[r²SCAN+rVV10] BiThTe [P4/nmm]: majority-minus-minority spin polarisation of the current = 0.00 %, Fermi velocity (RMS average) = 7.12 10⁵ m/s, smallest principal plasma frequency = 1.29 eV, ρλ figure of merit = 21.0 10⁻¹⁶ Ω m², ρ0λ along the optimal transport axis = 15.0 10⁻¹⁶ Ω m², resistivity–mean free path product along the least favorable axis = 105.6 10⁻¹⁶ Ω m²
[Boltzmann equation in PET-MAD, on a structure that the potential relaxed and DFT didn't] GeSe [R3m], temperature: 300, grain: 20: MLIP-BTE fraction of phonon thermal conductivity arising from intermode tunneling at 300 K = 2.75 %, relative weight of the four-phonon channel in the scattering of phonons that carry heat, from MLIP-based Boltzmann transport at 300 K = 9.8 %, cutoff MFP giving half of the total lattice thermal conductivity at 300 K by the BTE with a machine-learned force field = 11.4 nm, κ_lat (a axis, 300 K, MLIP-BTE) = 4.59 W/m·K, b-axis lattice thermal conductivity at 300 K (machine-learned interatomic potential, phonon BTE) = 4.59 W/m·K, κL,c(300 K) from MLIP + phonon BTE = 2.21 W/m·K; vs experiment: GeSe (Pnma): thermal conductivity 2.2 W/(m K) (polycrystal, 300 K), thermal conductivity 1.8 W/(m K) (polycrystal, 300 K)
[vdW-DF-cx] Bi₃Te₄ [R-3m]: formation energy per atom = -0.16 eV per atom
[r2SCAN] GdI₂Br [C2/m]: site magnetic moment (max.) = 6.98 Bohr magnetons, magnetization = 0.00 T, lowest energy among non-FM spin configurations, referenced to FM = -1 meV per magnetic atom
[r2SCAN] ZrIr₂Si [Cmcm], (130)-oriented surface: surface energy per unit area = 2.13 J/m^2
[derived from AMSET without the carriers' screening of phonons (r²SCAN's bands fitted to HSE06's, with spin-orbit coupling), and from the phonons' Boltzmann equation (r²SCAN+U)] Cu₂CaO₄ [I4₁/a]: peak n-type ZT at 600 K with the lattice thermal conductivity scaled from 300 K = 0.058
[G₀W₀@r²SCAN] Fe2P-type Pt₂Ge [P-62m]: G0W0 electron lifetime at 2 eV = 19.1 fs, electron λ_inel (2 eV, G₀W₀) = 11.1 nm, electron λ_inel (5 eV, G₀W₀) = 2.1 nm, quasihole lifetime at 2 eV from one-shot GW = 13.3 fs, G0W0 hole inelastic mean free path at 2 eV = 1.5 nm
[r2SCAN] Bi₃Pd₂Ca₃ [Cmcm]: formation energy per atom = -0.83 eV per atom
[r2SCAN] WAs₂ [C2/m]: magnetization M = 0.00 μ_B/atom
[r²SCAN+rVV10] Ba5Cd2Sb4O2 [C2/m]: bulk modulus B = 45 GPa
[r²SCAN's bands fitted to HSE06's (with spin-orbit coupling)] Al₂MgGeN₄ [Pmn2₁], temperature: 300, bands: hse06, carriers: holes, doping: 19: E_CBM − E_VBM of the bands used (HSE06+SOC) = 4.84 eV
[r²SCAN+rVV10] PbGeS₂ [Pmc2₁], (111)-oriented surface: surface energy per unit area = 0.48 J/m^2